We ran MS2 on LaZn2GaAl (space group Imm2) and found that its mean density of states in a window of roughly ±0.2 eV centred on EF is 0.283 states/eV per atom. When NbS₂F₂ (space group #2) is calculated with rev-vdW-DF2 (remark: doubtful), the electron effective mass m* is 2.14 m_0. As measured, CdO (rocksalt, Fm-3m) has a highest zone-centre phonon of 262 cm⁻¹ (infrared measurements). When cadmium oxide (space group #160) is calculated with LDA (remark: without LO-TO splitting), the highest phonon wavenumber at q = 0 (without LO–TO splitting) is 466 cm^-1. We ran HSE06+BSE on Al₃P₂As (space group #156) and found that its refractive index n at 589 nm with electron-hole interaction is 3.215. We ran HSE06 on Ga3Al2PAs4 (space group R3m) (-2.4% uniaxial strain along [11-20], other dimensions held) and found that its calculated lowest direct bandgap is 1.984 eV, its E(ε) − E(0) is 6.204 meV/atom and its applied uniaxial stress (σ > 0 for tension) is -3.767 GPa. We ran PET-OMAD-S+D3(BJ) (machine-learned potential) on BaCaZnBi₂ (space group #36) (+1.5% equibiaxial strain in (001), other strain components zero) (remark: without LO-TO splitting) and found that its highest phonon wavenumber at q = 0 (without LO–TO splitting) is 225 cm^-1. When Y4InAl2N7 (space group R3m) is calculated with PET-MAD-S 1.6 (machine-learned potential), the E_form is -1.40 eV per atom. We ran r2SCANh on GaB₂P₃ (space group #156) (+0.8% (0001) biaxial strain) and found that its calculated bandgap is 0.93 eV. We ran PET-OMat-S (machine-learned potential) on Mn₂FeB₂ (space group #65) (remark: without LO-TO splitting) and found that its highest phonon wavenumber at q = 0 (without LO–TO splitting) is 819 cm^-1. We ran r2SCAN+SOC on LuRu2GeSi (space group Fmm2) and found that its volume per atom is 16.6 Å³ per atom. We ran MACE-MPA-0 (machine-learned potential) on LaYPt₂ (space group #38) (+0.8% (001) biaxial strain) (remark: without LO-TO splitting) and found that its highest phonon wavenumber at q = 0 (without LO–TO splitting) is 131 cm^-1. We ran OFR2 on MgB2C2 (space group Pnnm) and found that its volume per atom is 9.2 Å³ per atom. In the lab, Ta2Ni (I4/mcm) shows a volume of 15.55 Å³/atom (diffraction). We ran PBEsol on Ta2Ni (space group Fmmm) and found that its volume per atom is 15.2 Å³ per atom. When PtPd2Cu (space group Cmmm) is calculated with EAM (force field), the volume per atom is 13.9 Å³ per atom. We ran LDA on YHBr2 (space group P63/mmc) and found that its lowest Γ-point phonon frequency excluding acoustic modes (imaginary reported as negative) is 12.53 cm^-1. When MgIn2SiN4 (space group I-42m) is calculated with MACE-MPA-0 (machine-learned potential), the E_form is -0.56 eV per atom.